DFT results

## TiTe2 [Pa-3]
rev-vdW-DF2 results
heat of formation: -0.5 eV per atom
measured: TiTe2 (P-3m1): formation enthalpy -50.9 kcal/mol

## monoclinic Mg8Cu5AuGe2 [C2/m]
DFT-r2SCAN results
electronic density of states near the Fermi level (within about 0.4 eV): 0.267 states/eV per atom

## NiAs-type IrSn [P63/mmc]
DFT-r2SCAN results
V/N: 19 Å³/atom
measured: volume 19.05 Å³/atom (diffraction)

## rhombohedral BaVCl6 [R-3], spins up-up-down
DFT-HSE06 results
net magnetization: 0.0 Bohr magnetons per atom

## ZnPbSn2O6 [R3]
HSE06@PBE results
calculated Eg^dir: 3.335 eV

## orthorhombic NpPt [Cmcm], +2% biaxial strain in the (001) plane
DFT-PBEsol results
a: 3.989 angstrom
unit cell dimension b: 10.50 angstrom
lattice constant c: 4.107 angstrom
ρ: 16.69 g/cc
nearest-neighbor distance averaged over all atoms: 2.826 angstrom
minimum distance from Pt to its nearest neighbors: 2.826 angstrom

## W4Cr9 [R-3m], -0.8% biaxial strain in the (0001) plane
rVV10 results
calculated E_gap: 0.0 eV

## monoclinic C8H8BrNSe2 [P21]
rVV10 results
d_avg (Se site to first-shell neighbours): 1.903 angstrom

## monoclinic VMo2S4 [C2/m], +2.4% uniaxial strain along [001]
SevenNet-l3i5 (machine-learned potential) results
energy difference ΔE with respect to the unstrained lattice: 3.694 meV atom⁻¹
uniaxial stress (+ tensile, − compressive): 3.054 GPa

## Fe4AlSi3 [P4/mmm]
DFT-r2SCAN results
R at 589 nm: 46.46 %
index of refraction at 589 nm: 4.071
k at 589 nm: 2.168
index of refraction at 193 nm: 3.107
k at 193 nm: 1.706

## cubic Ba4Al6O12Te [I-43m], on the lattice of Sr4Al6O12Te
DFT-HSE06 results
calculated E_gap: 4.0 eV

## tetragonal CaIr2Pb7 [I4/mmm]
DFT-PBEsol results
remark: without LO-TO splitting
ω_max(Γ): 151 cm-1